Calculated properties

When Na$_{6}$NBi (#187) is calculated with PBE0, the calculated direct band gap is 0.547 eV. We ran LDA on quartz (SiO$_{2}$) (#152) (+2% biaxial strain in the (11-20) plane) and found that its calculated direct band gap is 6.215 eV. Experimentally, unstrained SiO2 (P42/mnm) has an optical gap of 8.75 eV (single crystal, 290 K, optical absorption threshold). When SrCaO2 (R-3m) is calculated with PBEsol, the calculated direct band gap is 3.538 eV. When ordered Mg$_{0.5}$Zn$_{0.5}$O (#31) (-1% biaxial strain in the (001) plane) is calculated with HSE06@PBE, the calculated direct band gap is 3.652 eV. In the lab, Mg0.5Zn0.5O (alloy, P63mc) shows a band gap of 4.5 eV (film). We ran LDA on hexagonal CdTe and found that its calculated direct band gap is 0.638 eV. Experimentally, CdTe (P63mc) has a band gap of 1.47 eV (film, UV-Vis absorption). We ran GW (G0W0 from PBE) on Sr$_{2}$ZrHfO$_{6}$ (#38) and found that its calculated direct band gap is 5.472 eV. We ran HSE03 on Hf2ZrTiO8 (P-42m) and found that its calculated direct band gap is 4.947 eV. We ran HSE06+D3(BJ) on ordered Hf$_{0.75}$Ti$_{0.25}$S$_{2}$ (#25) and found that its calculated direct band gap is 2.020 eV. We ran WC on ScCu$_{2}$GaO$_{4}$ (#12) (on the lattice of ScCu2AlO4) and found that its calculated direct band gap is 1.535 eV. When Li7TaO6 (R3) is calculated with HSE06@PBE, the calculated direct band gap is 6.534 eV. We ran rVV10 on GeTe (Pnma) and found that its calculated direct band gap is 0.717 eV. We ran HSE06@PBE on a sheet of GeSb$_{2}$Se$_{2}$Te$_{2}$ and found that its calculated direct band gap is 1.014 eV. We ran HSE06@PBE on LiBeAs (P63/mmc) and found that its calculated direct band gap is 2.518 eV. We ran HSE06@PBE on Cd$_{2}$Hg$_{2}$Cl$_{3}$I$_{5}$ (#25) (+3% biaxial strain in the (001) plane, other dimensions held) and found that its calculated direct band gap is 2.115 eV. When PbGe3Se4 (Cm) is calculated with HSE06, the calculated direct band gap is 0.563 eV. When Ga$_{5}$AlP$_{5}$As (#8) (+1% biaxial strain in the (001) plane) is calculated with HSE06@PBE, the calculated direct band gap is 1.673 eV. When In2GaP3 (Imm2) (-2.4% uniaxial strain along [001], other dimensions held) is calculated with LDA, the calculated direct band gap is 0.805 eV. We ran PBEsol on ScZnInO$_{4}$ (#160) and found that its calculated direct band gap is 1.795 eV. We ran PBE0 on a sheet of Ga$_{6}$Te$_{3}$Se$_{2}$S (+1.5% uniaxial strain along a shortest lattice vector) and found that its calculated direct band gap is 2.407 eV. We ran vdW-DF-C09 on TaNb2SbO10 (Pm) and found that its calculated direct band gap is 1.561 eV. When YSc$_{2}$GaN$_{4}$ (#160) (on the lattice of YSc2InN4) is calculated with HSE06+D3(BJ), the calculated direct band gap is 2.651 eV. When AgGaSeTe (#9) (+2.4% biaxial strain in the (001) plane) is calculated with HSE06@PBE, the calculated direct band gap is 1.092 eV. When cuprite (Cu$_{2}$O) (-1.2% biaxial strain in the (001) plane) is calculated with WC, the calculated direct band gap is 0.494 eV. In the lab, unstrained Cu2O (cuprite, Pn-3m) shows a band gap of 2.17 eV. We ran PBE on Cd3HgZn2S6 (Cm) and found that its calculated direct band gap is 0.879 eV.